GaAl2YN4 [Cmmm] was studied in PET-MAD-S 1.6 (machine-learned potential) (remark: without LO-TO splitting), where its maximum zone-center phonon frequency (no LO-TO splitting) equals 770 cm-1. Within SevenNet-l3i5 (machine-learned potential), NiTi7Si8 [Pm] (+2.4% equibiaxial strain in (001), other strain components zero) is found to have an E_strain of 17.05 meV/atom and a direction-averaged in-plane stress σip (positive for tension) of 7.328 GPa. As measured, TiO2 (rutile, P42/mnm) has a highest zone-centre phonon of 826 cm⁻¹ (single crystal, B2g mode). Within DFT (r2SCAN), titanium dioxide [P4_2/nmc] (remark: without LO-TO splitting) is found to have a maximum zone-center phonon frequency (no LO-TO splitting) of 671 cm-1. ordered Sc0.5In0.5N [P4/mmm] (uniaxially strained by -2% along [110]) was studied in PW91, where its E_strain equals 4.022 meV/atom and its uniaxial stress (+ tensile, − compressive) equals -5.259 GPa. Experimentally, unstrained PdS2 (Pbca) has a volume of 18.99 Å³/atom (diffraction). Within vdW-DF-C09, palladium disulfide [Pbca] (under biaxial strain of -2.4% in the (001) plane) is found to have an average volume per atom of 17.8 Å3/atom. Bi4In3Eu3 [I-43d] was studied in PBE+U, where its maximum atom-resolved spin moment equals 6.770 Bohr magnetons. Measurements on unstrained Fe0.6Ni0.4 (alloy, Fm-3m) find a saturation moment per atom of 1.673 μB (5 K, SQUID magnetometry). Within DFT-PBEsol, Ni2Fe3 [C2/m] (+2.4% equibiaxial strain in (100), other strain components zero) is found to have a net magnetic moment μ of 1.81 Bohr magnetons per atom. Experimentally, CuI (F-43m) has a volume of 27.74 Å³/atom (diffraction). γ-copper(I) iodide [F-43m] was studied in PET-OMat-S (machine-learned potential), where its average volume per atom equals 27.8 Å3/atom. Within DFT-PBE, FeSrSiO2 [P4/mmm] is found to have an average volume per atom of 15.1 Å3/atom. aluminum niobate [P2_1] was studied in DFT-PBEsol (remark: doubtful: it includes the strain energy of another functional's geometry), where its formation energy equals -2.79 eV/atom. Within DFT-PBEsol, Sc2NAs [P3m1] is found to have a density of 3.775 g cm⁻³, an average nearest-neighbor distance ⟨dNN⟩ of 2.224 Å, a cell length a of 3.744 Å, a c of 6.481 Å and an average distance from the Sc site to its first coordination shell of 2.187 Å. Experiment gives unstrained SrSb2O6 (P-31m) a = 5.272, c = 5.366 Å (294 K, diffraction). PbSb2O6-type SrSb2O6 [P-31m] (-3.6% biaxial strain in the (0001) plane) was studied in DFT-PBE, where its cell length a equals 5.161 Å, its c equals 5.652 Å, its density equals 5.441 g cm⁻³, its average nearest-neighbor distance ⟨dNN⟩ equals 2.057 Å, its distance from antimony to the closest atom in its first coordination shell equals 1.997 Å and its maximum first-shell bond length around antimony equals 1.997 Å. ordered In0.5Ga1.5O3 [Cm] (at 9 gigapascals) was studied in PBE+D3(BJ) (remark: doubtful), where its harmonic average of the effective mass of holes over crystal directions equals 0.898 m_e. Within DFT-PBEsol, ordered Sc0.5Al0.5N [R-3m] is found to have a wavenumber of the lowest-lying optical phonon at the Brillouin zone centre (negative if imaginary) of 217.3 cm-1 and a relative permittivity εr (electronic contribution, averaged over directions) of 8.107. Within DFT (r2SCAN), SnSi7C8 [Pm] (+2.25% shear strain between [010] and [001]) is found to have a wavenumber of the lowest-lying optical phonon at the Brillouin zone centre (negative if imaginary) of 127.0 cm-1, a relative permittivity εr (electronic contribution, averaged over directions) of 6.966 and a long-wavelength refractive index n∞ averaged over polarisation directions of 2.639. Within DFT (LDA), AsSbSTe2 [R3m] is found to have a formation energy of -0.15 eV/atom. Within DFT-PBEsol, 2H-NbLiS2 (uniaxially strained by -3.6% along [11-20]) is found to have a calculated direct band gap of 1.548 eV. Within TPSS, GeSi2 [C2/m] (uniaxially strained by +3.6% along [100]) is found to have an average volume per atom of 21.8 Å3/atom. Hf2WMo3N6 [P3m1] was studied in DFT-PBEsol, where its density of states within about 0.4 eV of the Fermi energy equals 0.389 states/eV per atom. ScSbSe2Te [R3m] was studied in PBE+D3(BJ), where its cell length a equals 3.978 Å, its c equals 57.67 Å, its density equals 5.701 g cm⁻³ and its average nearest-neighbor distance ⟨dNN⟩ equals 2.817 Å. A sheet of AsNbSe4 (lattice parameters set to AsNbS4 values) was studied in DFT-PBEsol, where its density of states within about 0.2 eV of the Fermi energy equals 0.284 states/eV per atom. 4H-Si [P63/mmc] was studied in Tersoff (force field), where its wavenumber of the lowest-lying optical phonon at the Brillouin zone centre (negative if imaginary) equals 107.7 cm-1. Within MACE-MPA-0 (machine-learned potential), Co3PdCu2 [P3m1] is found to have a Hill shear modulus of 78.59 GPa, an aggregate Young's modulus Y (VRH) of 203.1 GPa, an elastic stiffness coefficient c11 of 294.1 GPa, an elastic stiffness coefficient c12 of 123.9 GPa, an elastic stiffness coefficient c13 of 81.60 GPa and an elastic stiffness coefficient c33 of 304.9 GPa. As measured, LiTaO3 (rhombohedral, R3c) has a formation enthalpy of -1416 kJ/mol, or -2.935 eV/atom (powder, 298 K, oxide melt solution calorimetry with thermochemical cycle). lithium tantalate [Cmcm] was studied in PW91, where its formation energy equals -2.67 eV/atom. HfSi4C5 [I-4] was studied in HSE06@PBE, where its calculated Eg equals 2.58 eV. Within DFT (LDA), TaPbO3 [Pm-3m] (at 20 gigapascals) is found to have a density of states within about 0.2 eV of the Fermi energy of 0.376 states/eV per atom. ordered ReSe1.25Te0.75 [P3m1] was studied in PBE+D3(BJ), where its formation energy equals 0.03 eV/atom. Within MACE-MPA-0 (machine-learned potential), MgCd2MnS4 [Pm] (+3.6% shear strain between [100] and [001]) is found to have an E_strain of 1.320 meV/atom and a shear stress τ of 0.483 GPa. Within SevenNet-l3i5 (machine-learned potential), LaBiTi2O6 [P4/mmm] is found to have an elastic stiffness coefficient c44 of 19.11 GPa, a Poisson's ratio (Voigt–Reuss–Hill average) of 0.376, a longitudinal sound velocity vl (polycrystalline) of 5.451 km/s, a transverse elastic wave velocity in the polycrystal of 2.427 km/s and a Debye temperature from elastic constants of 352.2 K. Within DFT-PBE, a sheet of WSSe is found to have a formation energy of -0.70 eV/atom. Ti2LiYO6 [Pmn2_1] was studied in DFT (r2SCAN) (remark: doubtful), where its effective mass of electrons equals 2.86 m_e. Within PBE+D3(BJ), Al2AsPO8 [P222] (under biaxial strain of -0.8% in the (100) plane) is found to have a maximum first-shell bond length around phosphorus of 1.571 Å and a (100) out-of-plane strain of 0.051 %.